DFT results

Calculations on BSb in F-43m with AM05 yield a shear modulus (Hill average) of 86.52 GPa, a Young's modulus (Hill average) of 203.7 GPa, an elastic constant C11 of 192.7 GPa, an elastic constant C12 of 61.48 GPa, an elastic constant C44 of 104.2 GPa and a Poisson's ratio (Hill average) of 0.177.
With MACE-MPA-0 (machine-learned potential), we obtain for InSc2AlO6 in Cm a shear modulus (Hill average) of 47.75 GPa, a Young's modulus (Hill average) of 127.4 GPa, a highest zone-centre vibration of the computed cell of 691.5 cm⁻¹, a Poisson's ratio (Hill average) of 0.334, a longitudinal speed of sound in a polycrystal of 6.697 km/s and a transverse speed of sound in a polycrystal of 3.345 km/s.
With PET-MAD-S 1.6+D3(BJ) (machine-learned potential), we obtain for ZrSn$_2$PtSe$_8$ in #10 a shear modulus (Hill average) of 17.16 GPa, a Young's modulus (Hill average) of 44.04 GPa and a Poisson's ratio (Hill average) of 0.283.
Calculations on MnNiAs in F-43m with SevenNet-0 (machine-learned potential) yield a shear modulus (Hill average) of 27.85 GPa, a Young's modulus (Hill average) of 75.64 GPa, an elastic constant C11 of 119.7 GPa, an elastic constant C12 of 73.24 GPa, an elastic constant C44 of 31.42 GPa and a Poisson's ratio (Hill average) of 0.358.
With PET-MAD-S 1.6 (machine-learned potential), we obtain for K$_2$Na$_2$Pb$_2$PN$_3$ in #42 a shear modulus (Hill average) of 12.23 GPa, a Young's modulus (Hill average) of 32.68 GPa, a highest zone-centre vibration of the computed cell of 434.8 cm⁻¹ and an energy of mixing from KNaPbN2 and KNaPbP2 in the P-4m2 structure of 24.29 meV/atom.
Calculations on TiSiN$_2$O in #4 with MACE-MPA-0 (machine-learned potential) yield a shear modulus (Hill average) of 32.29 GPa, a Young's modulus (Hill average) of 83.64 GPa and a Poisson's ratio (Hill average) of 0.295.
As measured, Mg2Ge (Fm-3m) has a shear modulus of 46.9 GPa (single crystal, isotropic average of measured single-crystal elastic constants), a C11 of 117.9 GPa (sound velocities), a C12 of 23 GPa (single crystal, 298 K, adiabatic) and a C44 of 46.5 GPa (sound velocities). Calculations on antifluorite magnesium germanide with r²SCAN yield a shear modulus (Hill average) of 49.84 GPa, a Young's modulus (Hill average) of 115.7 GPa, an elastic constant C11 of 125.5 GPa, an elastic constant C12 of 22.57 GPa, an elastic constant C44 of 48.80 GPa and a Poisson's ratio (Hill average) of 0.161.
With PET-OMat-S (machine-learned potential), we obtain for ordered Zr$_{0.5}$Ti$_{0.5}$Ni$_4$As$_2$ in #65 a shear modulus (Hill average) of 60.19 GPa, a Young's modulus (Hill average) of 161.5 GPa, a highest zone-centre vibration of the computed cell of 309.2 cm⁻¹, an energy of mixing from ZrNi4As2 and TiNi4As2 in the P42/mnm structure of -2.114 meV/atom, a Poisson's ratio (Hill average) of 0.342 and a longitudinal speed of sound in a polycrystal of 5.526 km/s.
Calculations on HfNbN$_2$ in #187 with PET-OMAD-S (machine-learned potential) yield a shear modulus (Hill average) of 138.8 GPa, a Young's modulus (Hill average) of 354.2 GPa, an elastic constant C11 of 460.8 GPa, an elastic constant C12 of 166.2 GPa, an elastic constant C13 of 165.2 GPa and an elastic constant C33 of 460.3 GPa.
With MACE-MPA-0 (machine-learned potential), we obtain for ordered Zn$_{0.25}$Cd$_{0.25}$Hg$_{0.5}$S in #111 a shear modulus (Hill average) of 17.97 GPa, a Young's modulus (Hill average) of 48.45 GPa, a highest zone-centre vibration of the computed cell of 271.7 cm⁻¹, an energy of mixing from CdHg3S4 and Zn3CdS4 in the P-43m structure of 6.076 meV/atom, a Poisson's ratio (Hill average) of 0.348 and a longitudinal speed of sound in a polycrystal of 3.622 km/s.
Experimentally, C (diamond, Fd-3m) has a shear modulus of 540 GPa (298 K, polycrystalline average) and a Young's modulus of 1000 GPa (type IIa). Calculations on lonsdaleite (carbon) in #194 with Tersoff (force field) yield a shear modulus (Hill average) of 572.3 GPa, a Young's modulus (Hill average) of 1203 GPa, an elastic constant C11 of 1239 GPa, an elastic constant C12 of 81.61 GPa, an elastic constant C13 of 18.74 GPa and an elastic constant C33 of 1302 GPa.
With SevenNet-0 (machine-learned potential), we obtain for GeO$_{4}$SnZn in Imma a shear modulus (Hill average) of 36.76 GPa, a Young's modulus (Hill average) of 99.83 GPa and a highest zone-centre vibration of the computed cell of 560.2 cm⁻¹.